We ran PET-OMat-S (machine-learned potential) on BaCaRh<sub>4</sub>In<sub>2</sub> in P2/m and found that its lowest optical phonon at the zone centre (negative if imaginary) is 21.90 cm⁻¹.
When GaB<sub>2</sub>N<sub>2</sub>As in Fmm2 is calculated with rev-vdW-DF2, the electron effective mass is 0.35 m_e.
When Ba6CdBiSb in P-6 is calculated with DFT (r2SCAN), the density of states within about 0.2 eV of the Fermi level is 0.517 states/eV per atom.
When ZnAl<sub>2</sub>O<sub>4</sub> spinel in Fd-3m (+3% [001]/[110] shear strain) is calculated with hybrid DFT (HSE06), the mean distance to the nearest neighbour is 1.914 Å, the shortest distance from Zn to its first shell of neighbours is 1.943 Å and the longest distance from Zn to its first shell of neighbours is 1.965 Å.
We ran DFT (LDA) on Ba2AuO2I in R-3m and found that its formation energy is -2.23 eV/atom.
When ZnPbSn<sub>2</sub>O<sub>6</sub> in R3 is calculated with MACE-MPA-0 (machine-learned potential), the formation energy is -1.55 eV/atom.
When LiGe<sub>2</sub> in R-3m (uniaxially strained by +2% along [0001]) is calculated with DFT (LDA), the density of states within about 0.2 eV of the Fermi level is 0.334 states/eV per atom, the mean Fermi velocity is 7.664 10⁵ m/s, the energy relative to the unstrained cell is 1.067 meV/atom and the uniaxial stress, positive in tension is 0.967 GPa.
When LiScPdGe in P-43m (-1% biaxial strain parallel to (111)) is calculated with PET-MAD-S 1.6 (machine-learned potential), the energy relative to the unstrained cell is 1.861 meV/atom and the mean in-plane stress, positive in tension is -1.828 GPa.
Experiment gives unstrained V2MoO8 (Cmm2) a volume of 13.18 Å³/atom (diffraction). When V<sub>2</sub>MoO<sub>8</sub> in Cmm2 (uniaxially strained by +0.75% along [100]) is calculated with PET-MAD-S 1.6 (machine-learned potential), the volume is 13.3 Å³/atom.
We ran DFT (r2SCAN) on LiTiIrSi in F-43m and found that its electron effective mass is 0.69 m_e.
When BaP<sub>2</sub>O<sub>6</sub> in C2/c is calculated with DFT (r2SCAN), the formation energy is -2.66 eV/atom.
Measurements on unstrained Sr3V2O7 (I4/mmm) find a = 3.839, c = 20.262 Å (single crystal, single-crystal diffraction). When Ruddlesden–Popper Sr3V2O7 in I4/mmm (+3.6% uniaxial strain along [100]) is calculated with DFT (r2SCAN), the lattice constant c is 19.97 Å, the density is 5.213 g/cm³, the mean distance to the nearest neighbour is 2.087 Å, the shortest distance from Sr to its first shell of neighbours is 2.490 Å, the longest distance from Sr to its first shell of neighbours is 2.765 Å and the mean transverse strain is -0.933 %.
We ran HSE06+D3 on In<sub>4</sub>Ga<sub>2</sub>Se<sub>5</sub>S in P3m1 (uniaxially strained by +2.4% along [1-100]) and found that its lattice constant a is 3.967 Å, its lattice constant c is 25.11 Å, its density is 5.046 g/cm³, its mean distance to the nearest neighbour is 2.565 Å, its shortest distance from S to its first shell of neighbours is 2.526 Å and its longest distance from S to its first shell of neighbours is 2.539 Å.
When CaTaNbCo3 in I4/mmm is calculated with DFT-PBEsol, the lowest optical phonon at the zone centre (negative if imaginary) is 66.77 cm⁻¹.
When CaNi<sub>2</sub>Pd<sub>2</sub>Al<sub>6</sub> in Amm2 is calculated with HISS, the density of states within about 0.4 eV of the Fermi level is 0.294 states/eV per atom.
When NiAs-type PdTe (+2.25% [1-100]/[0001] shear strain) is calculated with SevenNet-0 (machine-learned potential) (remark: without LO-TO splitting), the highest zone-center phonon is 102 cm-1.